Calculated properties

| compound | space group | case | functional | remark | result | lab value |
|---|---|---|---|---|---|---|
| Si3GeSn2 | P3m1 | - | MACE-MPA-0 (machine-learned potential) | without LO-TO splitting | highest-frequency Γ mode without LO–TO splitting 403 cm-1 | - |
| Si2Se3 | P-31m | - | rev-vdW-DF2 | - | calculated electronic band gap 0.00 eV | - |
| cubic GaCoRuTa | F-43m, #216 | - | MACE-MPA-0 (machine-learned potential) | - | volume 14.1 Å³/atom | - |
| TiIrSi | Pnma | - | DFT (r2SCAN) | - | length of lattice vector a 6.263 Å; lattice parameter b 3.855 Å; c lattice constant 7.208 Å; density ρ 10.23 g/cc; mean nearest-neighbour distance 2.483 Å; min. Si–1NN distance 2.380 Å | - |
| orthorhombic In2Te | Cmcm, #63 | at 2 GPa | rev-vdW-DF2 | - | density of states N(E) averaged over approximately EF ± 0.2 eV 0.420 states/eV per atom | - |
| monoclinic TlSeS | P21/c, #14 | - | hybrid DFT (HSE06) | - | calculated electronic band gap 1.44 eV | - |
| monoclinic Cd10Au3AgMg2 | Cm, #8 | - | DFT-PBEsol | - | volume 19.6 Å³/atom | - |
| trigonal BiZnCsBr6 | P-31c, #163 | - | PET-MAD-S 1.6 (machine-learned potential) | - | arithmetic mean of the Voigt and Reuss shear moduli 5.57 GPa; VRH Young's modulus 15.12 GPa; elastic stiffness coefficient c11 28.81 GPa; elastic stiffness coefficient c12 15.74 GPa; elastic stiffness coefficient c13 12.91 GPa; elastic stiffness coefficient c33 21.02 GPa | - |
| rhombohedral Ga5InBN7 | R3m, #160 | - | DFT (r2SCAN) | - | calculated direct gap Eg,dir 0.926 eV | - |
| tetragonal Cu4MnS5 | I-4, #82 | -2% biaxial strain in the (001) plane | DFT-PBEsol | - | density of states N(E) averaged over approximately EF ± 0.2 eV 0.452 states/eV per atom; spin polarisation near the Fermi level 39.04 %; maximum site-projected spin moment 1.533 Bohr magnetons; total energy per atom referenced to zero strain 3.582 meV atom⁻¹; mean biaxial stress (tension positive) -1.579 GPa | - |
| tetragonal SnAg4La5 | P4/mmm, #123 | +1.12% shear strain between [110] and [001] | PET-OMat-S (machine-learned potential) | - | total energy per atom referenced to zero strain 0.224 meV atom⁻¹; shear stress σs 0.221 GPa | - |
| trigonal Nb3TiSi2Sn2 | P-3m1, #164 | P-3m1 order with 20% unlike pairs | AM05 | - | density of states N(E) averaged over approximately EF ± 0.4 eV 0.539 states/eV per atom | - |
| orthorhombic SbTaO4 | Cmc21, #36 | - | DFT (LDA) | - | calculated electronic band gap 2.16 eV | SbTaO4 (Pna21): band gap 3.7 eV (powder, diffuse reflectance) |
| monoclinic PbAu3Ag | C2/c, #15 | - | hybrid DFT (HSE06) | doubtful | density of states N(E) averaged over approximately EF ± 0.2 eV 0.244 states/eV per atom | - |
| Bi2RuTiO6 | C2/m | at 4 GPa | DFT (r2SCAN) | - | d_max from O to its first coordination shell 2.002 Å; relative volume change -2.922 % | - |
| Hf2Ir2Co2InSn | P-4m2 | - | PET-OMat-S (machine-learned potential) | - | arithmetic mean of the Voigt and Reuss shear moduli 74.04 GPa; VRH Young's modulus 193.8 GPa; elastic stiffness coefficient c11 280.8 GPa; elastic stiffness coefficient c12 91.95 GPa; elastic stiffness coefficient c13 134.1 GPa; elastic stiffness coefficient c33 235.0 GPa | - |
| tetragonal CuTiHf | P4/nmm, #129 | +1.5% biaxial strain in the (110) plane, other dimensions held | DFT (r2SCAN) | - | mean nearest-neighbour distance 2.742 Å; min. Hf–1NN distance 2.879 Å; d_max from Hf to its first coordination shell 3.459 Å | - |
| In3Ga4BSb8 | P3m1 | +2.4% uniaxial strain along [11-20] | DFT (r2SCAN) | - | length of lattice vector a 4.359 Å; c lattice constant 28.94 Å; density ρ 5.520 g/cc; mean nearest-neighbour distance 2.638 Å; min. Sb–1NN distance 2.320 Å; d_max from Sb to its first coordination shell 2.832 Å | - |
| hexagonal titanium diselenide | P63mc, #186 | -0.8% biaxial strain in the (0001) plane | r2SCAN+D3(BJ) | - | length of lattice vector a 3.508 Å; c lattice constant 12.35 Å; density ρ 5.195 g/cc; mean nearest-neighbour distance 2.540 Å; min. Ti–1NN distance 2.538 Å; d_max from Ti to its first coordination shell 2.543 Å | unstrained TiSe2 (hexagonal, P-3m1): density 5.26 g/cm³ |
| orthorhombic CdV4O10 | Amm2, #38 | -0.75% uniaxial strain along [001] | DFT (r2SCAN) | - | density of states N(E) averaged over approximately EF ± 0.4 eV 0.207 states/eV per atom; spin polarisation near the Fermi level 88.13 %; maximum site-projected spin moment 0.698 Bohr magnetons; total energy per atom referenced to zero strain 0.155 meV atom⁻¹; uniaxial normal stress (compression negative) -0.410 GPa | - |
| tetragonal Ca4PS2Cl | I4/mmm, #139 | - | PET-OMAD-S (machine-learned potential) | - | elastic stiffness coefficient c44 27.78 GPa; Poisson's ratio (Hill) 0.224; longitudinal wave velocity of the polycrystalline aggregate 6.158 km/s; polycrystalline transverse sound velocity 3.671 km/s; Debye temperature from elastic constants 425.4 K | - |
| cubic ZnFeSr2O6 | Fm-3m, #225 | at 6 GPa | DFT (r2SCAN) | - | length of lattice vector a 7.654 Å; density ρ 5.813 g/cc; mean nearest-neighbour distance 2.024 Å; min. Zn–1NN distance 1.994 Å; d_max from Zn to its first coordination shell 1.994 Å; relative volume change -3.749 % | - |
| tetragonal silver thiogallate | - | +3.6% biaxial strain in the (100) plane, other dimensions held | DFT-PBEsol | - | harmonic average of the effective mass of holes over crystal directions 0.325 m_e; median photon energy hν for optical transitions 4.772 eV; total energy per atom referenced to zero strain 22.92 meV atom⁻¹; mean biaxial stress (tension positive) 4.665 GPa | - |
| NiAs-type titanium monotelluride | P63/mmc, #194 | at 3 GPa | PET-OMAD-S (machine-learned potential) | - | volume 19.9 Å³/atom | TiTe (P63/mmc) at ambient pressure: volume 20.34 Å³/atom (diffraction) |
| monoclinic ordered Zn0.5Cd0.5O2 | P21/c, #14 | - | SevenNet-l3i5 (machine-learned potential) | - | ΔHf -0.61 eV/atom | - |
| rhombohedral Ga2W3Nb3 | R32, #155 | +1.5% biaxial strain in the (11-20) plane, other dimensions held | rSCAN | - | density of states N(E) averaged over approximately EF ± 0.2 eV 0.978 states/eV per atom | - |
| rhombohedral SrB2S4 | R-3, #148 | +2% biaxial strain in the (0001) plane | DFT-PBEsol | doubtful | electron effective mass 1.26 m_e | - |
| orthorhombic Ru2TbCP | Cmcm, #63 | - | DFT-PBEsol | - | ΔHf -0.73 eV/atom | - |
| monoclinic Sc3LuC3 | Cc, #9 | - | DFT-PBEsol | doubtful: the gap is so narrow that the bands may be inverted | harmonic average of the effective mass of holes over crystal directions 0.093 m_e | - |
| orthorhombic GaAlNAs | Pmm2, #25 | Pmm2 order with 22% unlike pairs | DFT (r2SCAN) | - | calculated electronic band gap 0.00 eV | - |
| cubic Bi4Hg3La3 | I-43d, #220 | on the lattice of La3Au3Bi4 | DFT-PBEsol | - | density of states N(E) averaged over approximately EF ± 0.4 eV 0.541 states/eV per atom | - |
| tetragonal ordered Mg0.5Zn0.5O | I-42d, #122 | -0.75% biaxial strain in the (001) plane | LAK | - | calculated electronic band gap 2.81 eV | Mg0.5Zn0.5O (alloy): band gap 4.5 eV (film) |